Calculated properties

When MoLu2N2O2 in P-6m2 (pressure: 2.5 GPa) is calculated with DFT-HSE06, the calculated band gap E_g is 0.0 eV.
When Zn2Fe6BN in P4/mmm is calculated with MACE-MPA-0 (machine-learned potential), the formation energy from the elements is -0.1 eV per atom.
When K2PO3F in Pnma (uniaxial strain ε = +1.2% along [100]) is calculated with DFT-r2SCAN (remark: doubtful), the m_h* (harmonic average over directions) is 3.460 m₀.
We ran DFT-PBEsol on Ga3PAsSb in P3m1 and found that its volume per atom is 24 Å^3/atom.
When In4TeSe2S in P3m1 is calculated with DFT (LDA), the formation energy from the elements is -0.4 eV per atom.
We ran PBE+D3(BJ) on ordered AlSe0.75S0.25 in P3m1 and found that its volume per atom is 24 Å^3/atom.
We ran DFT-PBEsol on MnCdS2 in Cm (uniaxial strain ε = -2.4% along [010]) and found that its net spin moment is 0.0 μB/atom.
When ZnSe in P6422 is calculated with HSEsol, the calculated band gap E_g is 1.7 eV. Experiment gives ZnSe (F-43m) a band gap of 2.7 eV (p-type).
We ran DFT-PBE on ScIn3O6 in R3 (remark: without LO-TO splitting) and found that its highest-frequency Γ mode without LO–TO splitting is 583 cm⁻¹.
We ran GFN1-xTB (tight binding) on ordered PbTe0.25Se0.75 in Pm-3m (uniaxial strain ε = -1.2% along [111]) and found that its lowest optical-branch frequency at the BZ center (negative for an imaginary mode) is -64.11 cm⁻¹.
We ran DFT-PBEsol on PbCl2 in P42/mnm and found that its calculated minimum direct band gap is 3.122 eV. As measured, PbCl2 (Pnma) has a band gap of 4.86 eV (probably a direct gap, at an unstated temperature, from optical spectra, on microcrystals embedded in NaCl).
When Al3In2CuO8 in Cm is calculated with DFT-PBE, the largest on-site spin moment is 0.083 μ_B.
We ran PET-MAD-S 1.6+D3(BJ) (machine-learned potential) on LaOBiS2 in P4/nmm and found that its volume per atom is 22 Å^3/atom.
When Hf in P6/mmm is calculated with DFT-PBEsol, the volume per atom is 22 Å^3/atom. When Hf (P63/mmc) is measured, the volume is 22.38 Å³/atom (diffraction).
We ran DFT-PBE on defect chalcopyrite In2ZnSe4 (remark: doubtful: it includes the strain energy of another functional's geometry) and found that its relative energy E_rel (reference: Aem2 structure) is -10.05 meV/atom.
When KGaSTe in R3m is calculated with PET-MAD-S 1.6+D3(BJ) (machine-learned potential), the formation energy from the elements is -0.9 eV per atom.